DFT results

Crystal; Space group; Case; Functional; Remark; Result; experiment
monoclinic InAl₄BAs₆; Cm, #8; -; rMS-RPBEl; -; "mh* (harmonic average over directions) 0.203 mₑ; optical transition energy (median) 4.412 eV"; -
orthorhombic SrMgS₂; Pmmn, #59; -; HSEsol; -; calculated E_gap 3.23 eV; -
trigonal Mo₂SSe₃; P3m1, #156; (0001)-plane biaxial strain: +3%; PET-OMat-S+D3(BJ) (machine-learned potential); -; V/N 20.0 Å^3/atom; -
cubic CsTlRuH₆; F-43m, #216; -; r²SCAN; -; V/N 14.1 Å^3/atom; -
tetragonal Ni₂AuZn; I4/mmm, #139; -2.25% biaxial (001) strain at constant perpendicular cell length; r²SCAN; -; "mean distance to the closest neighbouring atom 2.564 Å; shortest center-to-vertex distance in the Zn coordination polyhedron 2.564 Å; longest Zn–X distance (X = first-shell neighbor) 2.652 Å"; -
2H-LiTaS₂; -; uniaxial [1-100] strain of -0.5%; r²SCAN; doubtful; electron effective mass 0.50 mₑ; -
orthorhombic AgCd₂GaS₄; Pmn2₁, #31; -; GLLB-SC; -; calculated E_gap 2.38 eV; band gap = 2.28 eV (single crystal, 297 K, optical absorption edge)
HfTiC; P4/nmm; -; r²SCAN; -; ΔEf -0.41 eV atom⁻¹; -
cubic Mg₄Ta₄FeRu₃Ni₄; P-43m, #215; -; GGA-PBEsol; -; V/N 14.1 Å^3/atom; -
hexagonal Ti₅Pb₃; P6₃/mcm, #193; uniaxial [0001] strain of +1.2%; GGA-PBEsol; -; "DOS within ~0.4 eV of EF 1.060 states/eV per atom; strain-induced change in total energy 1.407 meV atom⁻¹; uniaxial stress (tension positive) 2.162 GPa"; -
rhombohedral Mg₄Mn₃S₆Se; R3m, #160; keeping the Mg₄Hg₃S₆Se lattice; GGA-PBEsol; -; maximum atom-resolved spin moment 4.366 Bohr magnetons; -
hexagonal ZrN; P-62m, #189; -; SCAN; -; DOS within ~0.2 eV of EF 0.649 states/eV per atom; -
A15 Cr₃Si; -; (001)-plane biaxial strain: +2%; SCAN; -; "DOS within ~0.2 eV of EF 0.656 states/eV per atom; strain-induced change in total energy 14.74 meV atom⁻¹; half-trace of the in-plane stress tensor (compression negative) 10.59 GPa"; -
Ba2FeTaO6; Fm-3m; spins parallel; LDA+U; -; calculated E_gap 1.74 eV; -
hexagonal BaAu₃Ni₂; P6/mmm, #191; -; MS1; -; V/N 18.7 Å^3/atom; -
tetragonal Co₅CuGa₄; P4/mmm, #123; -; PET-OMat-S (machine-learned potential); -; "arithmetic mean of the Voigt and Reuss shear moduli 70.51 GPa; isotropic Young's modulus in the Voigt–Reuss–Hill (VRH) scheme 186.1 GPa; C11 215.4 GPa; C12 155.7 GPa; C13 142.9 GPa; C33 234.3 GPa"; -